DFT results

Compound & Space group & System & measured & Theory & Remark & Result \\
\hline
MnCd$_{31}$Se$_{32}$ & P$\bar{1}$, #2 & (010) surface plane & - & r2SCAN & - & γ$_{surf}$ 0.3 J/m2 \\
ordered Hf$_{0.25}$Zr$_{0.75}$ & P6$_{3}$/mmc, #194 & (0001) surface plane & - & the study of adsorption in HSE06+D4 (starting from r2SCAN's structures) & - & HSE06+D4 adsorption energy of hydrogen -1.34 eV; energy of adsorption of OH from the D4-corrected HSE06 hybrid functional -2.844 eV; E$_{ads}$(H) − E$_{ads}$(OH) (HSE06+D4) 1.50 eV \\
CaRh3 & C2/m & (001) surface & - & r2SCAN & - & work function φ 2.8 eV \\
OsRu$_{3}$ & P6$_{3}$/mmc, #194 & (0001) surface plane & - & the study of adsorption in HSE06+D4 (starting from r2SCAN's structures) & - & energy of adsorption of CO from the D4-corrected HSE06 hybrid functional -2.38 eV \\
BiCaLi & Pnma, #62 & - & - & HSE06 & - & theoretical lowest direct bandgap 1.04 eV \\
Ir$_{3}$Ru$_{4}$ & P6$_{3}$/m, #176 & - & - & r2SCAN & - & elastic shear modulus 183 GPa; Young's modulus of elasticity 469 GPa \\
LaCoN3 & C2/m & - & - & r2SCANh & - & theoretical band gap E$_{g}$ 1.4 eV \\
PdZn7Ge8As12P4 & P1 & - & - & r2SCAN & - & formation energy per atom -0.2 eV atom⁻¹ \\
tetragonal VPrO$_{4}$ & I4$_{1}$/amd, #141 & - & density = 4820 kg/m³ & r2SCAN & - & crystal density 4.77 g cm⁻³; energy relative to competing phases -257 meV atom⁻¹ \\
alpha-BeSO$_{4}$ & - & - & - & DD-r2SCANH & - & minimum direct energy gap less the fundamental gap with the dielectric-dependent hybrid DD-r²SCANH 0.33 eV \\
BeCdTe$_{2}$ & Pna2$_{1}$, #33 & lithium substitutional on beryllium (Li$_{\mathrm{Be}}$) & - & the study of a defect (r2SCAN+rVV10, against HSE06's band edges, with one trapped carrier's self-interaction removed) & - & formation energy of the dopant with the Fermi level at midgap -0.23 eV \\
Bi$_{2}$SrO$_{6}$ & P$\bar{3}$1m, #162 & temperature: 300 & - & Boltzmann equation in PET-MAD, on a structure that the potential relaxed and DFT didn't & - & Tr(κ$_{L}$)/3 at 300 K (BTE, ML interatomic potential) 6.38 W/m·K; largest eigenvalue of the κ$_{l}$ tensor at 300 K (MLIP + BTE) 7.61 W/m·K; LTC in the most thermally resistive direction at 300 K from the phonon Boltzmann equation with MLIP force constants 3.92 W/m·K; lattice thermal conductivity anisotropy ratio κ$_{max}$/κ$_{min}$ at 300 K (BTE, machine-learned potential) 1.94; Tr(κ$_{L}$)/3 of the isotope-pure crystal at 300 K from the phonon Boltzmann equation with an ML interatomic potential 6.39 W/m·K; MLIP-BTE average phonon linewidth normalized by frequency at 300 K 1.22 % \\
HgAg$_{2}$GeTeS$_{3}$ & Cm, #8 & (111) surface plane & - & r2SCAN+rVV10 & - & γ$_{surf}$ 0.4 J/m2 \\
monoclinic FeAsO$_{4}$ & - & - & density = 4.32 g/cm³ (monoclinic, single crystal, specific gravity) & r2SCAN+rVV10 & - & crystal density 4.37 g cm⁻³; energy relative to competing phases 21 meV atom⁻¹; cohesive energy 4.73 eV atom⁻¹ \\
CrCa$_{2}$O$_{4}$ & Pbca, #61 & - & - & r2SCAN+U & - & volume per atom 12 Å³/atom \\
AlB2-type YSi$_{2}$ & - & - & - & r2SCAN & - & elongation of the equilibrium crystal shape 1.08; flatness of the crystal's equilibrium form 1; average surface energy γ$_{avg}$ of the Wulff particle 0.618 J/m2; formation energy of a 5-nanometer particle -0.454 eV atom⁻¹; ECS sphericity 0.94 \\
W & Im$\bar{3}$m, #229 & (110) surface plane & - & r2SCAN & on (110) & r2SCAN activation energy for dissociation of adsorbed H$_{2}$O 0.48 eV; DFT-r2SCAN transition-state energy for bond cleavage in H$_{2}$O -0.153 eV; r2SCAN final-state (FS) energy of H$_{2}$O split into neighbouring adsorbates -1.97 eV \\
FeMg$_{3}$Sc$_{4}$ & P4/mmm, #123 & - & - & r2SCAN & - & minimum site-exchange energy of two unlike atoms 0.43 eV \\
Zr$_{3}$O & R32, #155 & - & Zr3O (R-3c): volume = 17.83 Å³/atom (diffraction) & r2SCAN+rVV10 & - & volume per atom 18 Å³/atom \\
Hf$_{4}$YN$_{6}$ & Cmcm, #63 & (130) surface plane & - & r2SCAN & - & γ$_{surf}$ 1.7 J/m2 \\
ordered Mg$_{0.75}$Cd$_{0.25}$S & P$\bar{4}$3m, #215 & - & - & r2SCAN+rVV10 & - & elongation of the equilibrium crystal shape 1; flatness of the crystal's equilibrium form 1; largest {hkl} Wulff area fraction 100 %; average surface energy γ$_{avg}$ of the Wulff particle 0.73 J/m2; formation energy of a 5-nanometer particle -1.287 eV atom⁻¹; ECS sphericity 0.905 \\
ScSe$_{2}$Br & P2$_{1}$/m, #11 & - & - & vdW-DF-cx & - & formation energy per atom -1.2 eV atom⁻¹ \\
CoRu3Sn & Cm & - & - & r2SCAN & - & elastic shear modulus 78 GPa; Young's modulus of elasticity 207 GPa \\
BiAuCl6 & P-1 & - & - & r2SCAN+rVV10 & - & elastic shear modulus 9 GPa; Young's modulus of elasticity 24 GPa \\